First-principles data

We ran GFN1-xTB (tight binding) on Al3GaAs2P2 in Pm, No. 6 (-4.5% uniaxial strain along [010]) and found that its energy relative to the unstrained cell is 14.26 meV/atom and its uniaxial stress, positive in tension is -4.843 GPa.

We ran HSE06+D3 on C4H4O2 in P2_1, No. 4 (at 0.5 GPa) and found that its volume is 9.8 Å³/atom. Experimentally, C4H4O2 (P21) at ambient pressure has a volume of 10.46 Å³/atom (154 K, diffraction).